Simulation summary

r2SCAN+rVV10 run on K2Mg2TeO6 in P63/mcm finished: B0 = 87 GPa
DFT (r2SCAN) run on tetragonal Ho5In3 in I422 finished: volume = 28 Å^3/atom
hybrid DFT (HSE06) run on SrSO4 in F-43m finished: theoretical minimum vertical gap between the valence and conduction bands = 5.55 eV
DFT (r2SCAN) run on KFeCoAs2 in P21/m finished: maximum on-site magnetic moment = 2.82 Bohr magnetons, spontaneous magnetization = 0.00 T, magnitude of the spin polarisation P at the Fermi energy = 0.0 %
DFT (PBE) run on hexagonal MnZn2 in P6/mmm finished: E_form = 0.0 eV/atom
DFT (r2SCAN) run on tetragonal Ac12Ni2Sn3 in I4/mmm finished: E_form = -0.3 eV/atom
DFT (r2SCAN) run on tetragonal RbFeF3 in I4/mcm finished: largest altermagnetic band splitting = 0.03 eV, avg. altermagnetic splitting ΔE_avg = 0.009 eV, altermagnetic (AM) stabilisation energy ΔE = min(E_non-AM) − min(EAM) = 11.6 meV per magnetic atom
PBEsol, harmonic run on La2Os2I in P63/mmc, element: Os finished: Os RMS thermal displacement per Cartesian direction at 298 K from PBEsol = 0.118 Å
DFT (r2SCAN) run on tetragonal MnCoSb in P4/nmm finished: theoretical band gap = 0.0 eV
DFT (r2SCAN) run on orthorhombic LuNiPb in Pnma finished: magnetic moment per atom = 0.0 μB per atom
DFT (PBE) run on thortveitite-type Cd2As2O7 finished: volume = 14 Å^3/atom; vs experiment: volume = 13.55 Å³/atom (293 K, diffraction)
hybrid DFT (HSE06) run on LiAsSeS in Cc finished: theoretical band gap = 1.1 eV